First-principles data

When hexagonal WN [P-6m2, hexagonal] is calculated with PBEsol (remark: doubtful: it includes the strain energy of another functional's geometry), the formation energy per atom is -0.3 eV atom⁻¹. As measured, it has a formation enthalpy of -24.5 kJ/mol (δ, WC-type, 298 K).

We ran PET-OMAD-S (machine-learned potential) on NbMoS4 [Cm, monoclinic] (remark: doubtful: it includes the strain energy of another functional's geometry) and found that its formation energy per atom is -1.1 eV atom⁻¹.

We ran PW91 on Ni and found that its magnetization M is 0.6 μB per atom. As measured, it has a saturation moment per atom of 0.6 μB (bulk value).

We ran PBEsol on a two-dimensional structure of B2CSe and found that its lattice parameter along the a axis is 2.945 Å, its average nearest-neighbor distance is 1.736 Å, its vertical height h between the lowest and highest atoms is 2.797 Å and its average distance d_avg from Se to the 3 nearest atoms is 1.995 Å.

We ran PBE+D3(BJ) on a two-dimensional structure of In2Te3 [R-3m, rhombohedral] (2 monolayers) and found that its work function Φ is 5.2 eV.

When the (100) surface of BSbO4 [I-4] (4.8 Å film) is calculated with LDA, the conduction band minimum below the vacuum level is 3.2 eV.

When the (010) face of TiW4 [Fmmm, orthorhombic] (9.0 Å slab) is calculated with PBE, the mean density of states in a window of roughly ±0.2 eV centred on E_F is 0.878 states/eV per atom.

When H substituting for O (site 3 of 3) in Mg4ZnO5 [R-3m] (1 in 20) is calculated with SevenNet-l3i5 (machine-learned potential), the substitution energy E_sub is 4.9 eV.

When the (11-20) face of InGaPSb [P3m1, trigonal] (8.4 Å slab) is calculated with LDA, the valence band maximum below the vacuum level is 4.9 eV.

When a neutral Ta vacancy in TaRe [Cmmm] (32-atom cell, Re-rich) is calculated with PET-OMAD-S (machine-learned potential), the defect formation energy is 2.8 eV.

When the (11-20) surface of wurtzite HgSe [P63mc] (10.9 Å film) is calculated with PBE, the calculated band gap is 0.6 eV. Measurements on bulk HgSe (F-43m) find a band gap of 0.0 eV (zero-gap material).

When the (001) face of WGeSi [Cmcm, orthorhombic] (7.0 Å slab) is calculated with PBE, the work function Φ is 4.4 eV.

When Ga2Al3NP4 [Cm] is calculated with PBEsol, the formation energy per atom is -0.5 eV atom⁻¹.

We ran PW91 on the (11-20) surface of CdHgSTe [R3m] (8.7 Å film) and found that its valence band maximum below the vacuum level is 5.3 eV.

When a two-dimensional structure of PbBr2 is calculated with r2SCAN, the calculated band gap is 3.2 eV.

We ran HSE06 on the (11-20) face of HgZn4Se3Te2 [R3m, rhombohedral] (8.3 Å slab) and found that its calculated smallest direct gap is 2.225 eV.

When a substitutional Ga impurity at the Cd site (next to 1 S and 3 Se) in CdZnSSe [P3m1, trigonal] (1-in-8 replacement) is calculated with PBE, the calculated maximum gap around the Fermi energy is 0.785 eV and the calculated HOMO-LUMO gap is 0.000 eV. In experiments on Cd0.5Zn0.5S0.5Se0.5 (wurtzite, P63mc), the band gap is 2.45 eV (film, 300 K, optical transmission).

When a sheet of SnPt2S6 [C2/m] (1 layer) is calculated with r2SCAN+D3(BJ), the energy of cleavage is 0.3 J/m^2.

We ran PBEsol on a substitutional N impurity at the O site in ferroelectric LiTaO3 [R3c, rhombohedral] (with 4.17% nitrogen) and found that its total magnetic moment per cell is 0.999 Bohr magnetons and its maximum atom-resolved spin moment is 0.494 Bohr magnetons.

We ran PBEsol on CuSnO2 [I4mm, tetragonal] and found that its lattice parameter along the a axis is 3.811 Å, its unit-cell edge length c is 8.461 Å, its ρ is 5.791 g/cm3, its average nearest-neighbor distance is 2.040 Å and its separation of the closest pair of atoms is 1.995 Å.

When a neutral Ta vacancy in TaWC2 [Pmm2] (32-atom cell) is calculated with r2SCAN, the mean density of states in a window of roughly ±0.4 eV centred on E_F is 0.417 states/eV per atom.

When BSb [F-43m, cubic] is calculated with MACE-MPA-0 (machine-learned potential), the cell volume per atom is 19 A^3/atom.

We ran PBE on neutral antisite Mg on the Zn sublattice (site 1 of 2) in Mg5Zn3O8 [P-1, triclinic] (pure-element reservoirs, 32-atom supercell) and found that its defect formation energy is -2.9 eV.

When Ta3Nb2VN6 [P321, trigonal] is calculated with PET-OMAD-S (machine-learned potential), the incompressibility is 286 GPa.